Simulation summary

Li2ZnOSe (space group P4/mmm) (+2.4% uniaxial strain along [100]) was studied in GGA-PBE, where its volume equals 13.1 Å³/atom. Within GGA-PBE, rutile HfO2 (space group P42/mnm) is found to have an elastic constant C33 of 466.4 GPa, an elastic constant C44 of 104.2 GPa and a Poisson's ratio (Hill average) of 0.289. Experimentally, HfO2 (phase not stated) has a Poisson's ratio of 0.2. Within GGA-PBEsol, MgZnO2 (space group P3m1) (remark: without LO-TO splitting) is found to have a top optical phonon of 597 cm-1. PbAl2TiO6 (space group I-42m) (at p = 5 GPa) was studied in GLLB-SC, where its calculated smallest direct gap equals 1.975 eV. Within GGA-PBEsol, CeOS (space group F-43m) (remark: doubtful: the cell is unstable against strain in DFT) is found to have an elastic constant C11 of 186.2 GPa, an elastic constant C12 of 71.95 GPa and an elastic constant C44 of -178.5 GPa. AgCuIn (space group P3m1) was studied in LDA, where its density of states within about 0.2 eV of the Fermi level equals 0.278 states/eV per atom. BiSbO4 (bismuth antimonate) (space group Cmmm) (at p = 8 GPa) was studied in HSE06@PBE, where its calculated smallest direct gap equals 3.155 eV. In3GaSe4 (space group P3m1) was studied in PBE0@PBE, where its calculated band gap equals 1.61 eV. Within HSE06@PBE, W3MoS8 (space group Pmm2) (-1.5% biaxial strain in the (010) plane) is found to have a calculated band gap of 1.35 eV. Measurements on Mo0.25W0.75S2 (alloy, P63/mmc) find an optical gap of 1.9 eV (1 layer, reflectance contrast at room temperature). LiBiO3 (lithium bismuthate) (space group R-3) was studied in SevenNet-l3i5 (machine-learned potential), where its energy relative to the R3c order equals 7.971 meV/atom. Within PBE+D3(BJ), Zn7SSe6 (space group Imm2) is found to have a volume of 22.7 Å³/atom. rhombohedral antimony (at p = 6 GPa) was studied in GGA-PBEsol, where its mean Fermi velocity equals 6.962 10⁵ m/s and its melting point equals 689.2 K. Experimentally, Sb (alpha (grey), rhombohedral, R-3m) at ambient pressure has a melting point of 630.5 °C.